According to r2SCAN meta-GGA, Cr₂Ba₃O₈ (R3̄m) has a V/N of 16 Å³/atom. In experiments on Cr2Ba3O8 (R-3m), the volume is 15.74 Å³/atom (diffraction).
At the WC level, AlB2-type TaB₂ (+3.6% uniaxial deformation along [112̄0]) shows a V/N of 9 Å³/atom. Measurements on unstrained TaB2 (P6/mmm) find a volume of 8.81 Å³/atom (diffraction).
According to HSE12s, Ni₇Mo (P6̄m2) (-0.5% biaxial strain parallel to (0001)) has a V/N of 11 Å³/atom.
According to MACE-MPA-0 (machine-learned potential), CaBa₃Ge₂O₈ (P3̄m1) has a V/N of 17 Å³/atom.